r2SCAN gives ScV4Mn5 in P4/mmm a magnetization M of 0.48 Bohr magnetons per atom.

r2SCAN predicts that SrAg4In2Al in R-3m has a D(EF) of 0.32 per eV per atom.

r2SCAN predicts that CaNi4Cu in F-43m has a smallest nickel–nickel separation d_min of 2.39 Å, a minimum Ni–Cu interatomic distance of 2.82 Å and a minimum Ca–Ni interatomic distance of 2.83 Å.

r2SCAN predicts that Pd5HgP in P4/mmm has a real part of the relative permittivity at 633 nm of -4.3 and an optical dielectric constant (imaginary part, 633 nm) of 22.

r2SCAN predicts that Sr2Rh4AgSb3 in P-4m2 has a bulk modulus K of 104 GPa.

HSE06 gives ordered W0.5Mo0.5S2 in P-6m2 a theoretical minimum direct band gap of 1.91 eV, a theoretical band gap with SOC of 1.34 eV and a theoretical lowest direct energy gap with spin–orbit effects of 1.65 eV. In experiments on W0.5Mo0.5S2 (alloy, P63/mmc), the smallest direct gap is 1.85 eV (photoluminescence) and the band gap is 1.4 eV (photoluminescence at ambient conditions).

r2SCAN gives Sc4Ir3Pt in P4/mmm a free-carrier plasma frequency of 5.09 eV, an rms electron group velocity at EF of 7.28 ×10⁵ m/s, a product of electrical resistivity ρ and carrier mean free path λ of 15.0 ×10⁻¹⁶ Ω m², a minimum plasma frequency of 3.42 eV, a largest principal value of ωp of 7.37 eV and a ρλ along the most favorable axis of 7.73 ×10⁻¹⁶ Ω m².

r2SCAN gives Mn2CoNi9 in P4/mmm a bulk modulus K of 190 GPa.

r2SCAN predicts that TlNpWO6 in C2/m has a minimum W–O interatomic distance of 1.89 Å, a minimum Np–O interatomic distance of 1.96 Å and a minimum Tl–O interatomic distance of 2.74 Å.

r2SCAN predicts that Sr2Cu4ZnSi3 in P-4m2 has an interband contribution to ε2 at 0.5 eV of 61, an interband contribution to ε2 at 0.75 eV of 31, an interband contribution to ε2 at 1 eV of 28, an interband contribution to ε2 at 1.25 eV of 21, an interband contribution to ε2 at 1.5 eV of 17 and an interband contribution to ε2 at 2 eV of 11.

r2SCAN predicts that Ca2MgPt2 in C2/c has a D(EF) of 0.36 per eV per atom.

r2SCAN gives Ca3Zn4Al7 in C2/m a formation energy of -0.28 eV/atom.

r2SCAN+rVV10 predicts that Na2CeSb2Se6 in C2/m has a minimum Sb–Se interatomic distance of 2.82 Å, a minimum Ce–Se interatomic distance of 2.84 Å and a minimum Na–Se interatomic distance of 2.98 Å.

r2SCAN gives NaNpMo2O8 in I-4 a magnetization M of 0.00 Bohr magnetons per atom.

HSE06 gives Na3Mn3FeS8 in R-3m a theoretical energy gap of 0.00 eV.

r2SCAN shifted to the HSE06 gap gives TlIF6 in R-3m a no(589 nm) of 1.83 and a refractive index at 589 nm for light polarized along c of 1.81.